DFT results

Crystal & Space group & Case & Functional & Remark & Result & experimental value \\
\hline
tetragonal La$_{4}$CoBi$_{2}$ & I4/mmm & (100)-oriented surface, 5.0 Å thick film & HSE & - & density of states N(E) averaged over approximately E$_{F}$ ± 0.2 eV 0.442 states/eV per atom & - \\
monoclinic Ag$_{2}$Te$_{3}$Mo$_{3}$O$_{16}$ & C2 & - & HSE & - & calculated max. energy gap near E$_{F}$ 3.293 eV; calculated E$_{LUMO}$ − E$_{HOMO}$ 3.293 eV & band gap 2.85 eV \\
orthorhombic Ti$_{2}$V$_{4}$Co$_{5}$Ir & Imm2 & - & HSE & - & density of states N(E) averaged over approximately E$_{F}$ ± 0.4 eV 0.320 states/eV per atom; spin polarisation in the vicinity of the Fermi level 66.68 %; highest spin magnetic moment among all atomic sites 1.778 μB & - \\
tetragonal Sc$_{2}$Ge & P4/nmm & - & v2-sregTM & - & density of states N(E) averaged over approximately E$_{F}$ ± 0.2 eV 0.715 states/eV per atom & - \\
tetragonal Sc$_{5}$Co$_{4}$Pd & P4/mmm & (110)-oriented surface, 8.7 Å thick film & GGA-PBEsol & - & work function φ 3.92 eV & - \\
HfTi3Al2 & P-3m1 & Pb substituting for Al, 1 in 12 & r²SCAN+rVV10 & - & density of states N(E) averaged over approximately E$_{F}$ ± 0.4 eV 0.902 states/eV per atom & - \\
cubic Y$_{2}$O$_{3}$ & - & Ba on the Y site (site 1 of 2), on 1 of 16 sublattice sites & GGA-PBEsol & - & net spin magnetic moment per cell 1 μB; highest spin magnetic moment among all atomic sites 0.079 μB & - \\
orthorhombic La$_{3}$Ga$_{4}$ & Immm & - & PET-MAD-S 1.6 (machine-learned potential) & - & G$_{VRH}$ 20.49 GPa; E$_{VRH}$ 54.69 GPa; ν$_{VRH}$ 0.335; longitudinal acoustic velocity (polycrystalline average) 3.627 km/s; transverse acoustic velocity v$_{T}$ in polycrystalline form 1.808 km/s; Debye temperature from elastic constants 203.0 K & - \\
tetragonal Ti$_{4}$CrPd$_{3}$ & P4/mmm & (110)-oriented surface, 6.2 Å thick film & GGA-PBEsol & - & surface energy 2.10 J/m² & - \\
orthorhombic KGaS$_{2}$ & Pna2$_{1}$ & - & r²SCAN & - & V/N 25.5 Å3/atom & - \\
monoclinic Mg$_{2}$ZrO$_{4}$ & C2/m & - & GGA-PBEsol & - & transverse acoustic velocity v$_{T}$ in polycrystalline form 3.966 km/s; Debye temperature from elastic constants 563.5 K & - \\
KZn₄P₃ & #166 & substitutional Hg on the Zn site (4-fold site), 1 of 16 replaced & vdW-DF-cx & doubtful: it includes the strain energy of another functional's geometry & ΔE$_{sub}$ 0.58 eV & - \\
monoclinic PdZrMoSe$_{6}$ & Cm & two-dimensional structure, 1L & r²SCAN+D3(BJ) & - & cleavage energy E$_{cl}$ 0.47 J/m² & - \\
monoclinic Ga$_{4}$SiO$_{8}$ & C2/m & (110)-oriented surface, 8.5 Å thick film & r²SCAN & - & ionization energy 7.67 eV & - \\
tetragonal Fe$_{3}$PtNi$_{4}$ & I4/mmm & Co on the Pt site, on 1 of 4 sublattice sites & r²SCAN & - & density of states N(E) averaged over approximately E$_{F}$ ± 0.4 eV 0.559 states/eV per atom; spin polarisation in the vicinity of the Fermi level -51.70 %; net spin magnetic moment per cell 50.65 μB; highest spin magnetic moment among all atomic sites 3.108 μB & - \\
orthorhombic Zr$_{4}$AlN$_{2}$ & Cmcm & O on the N site, on 1 of 8 sublattice sites & MACE-MPA-0 (machine-learned potential) & - & ΔE$_{sub}$ -1.53 eV & - \\